| Compound | Space group | Case | Method | Remark | Result | measured |
|---|---|---|---|---|---|---|
| ordered Si₀.₅Ge₀.₅ | R3m | +2.4% biaxial strain in the (0001) plane, other dimensions held | PBEsol | without LO-TO splitting | top optical phonon 431 cm⁻¹ | Si0.5Ge0.5 (diamond-type random alloy, Fd-3m): highest zone-centre phonon = 490 cm⁻¹ (film, 300 K, Raman scattering) |
| SrHfO₃ | R3m | on the lattice of SrTiO3 | PBEsol | - | lowest optical phonon at the zone centre (negative if imaginary) -111.7 cm⁻¹; mean electronic relative permittivity 4.471; long-wavelength refractive index (mean over directions) 2.115; birefringence (extraordinary less ordinary index) -0.004 | - |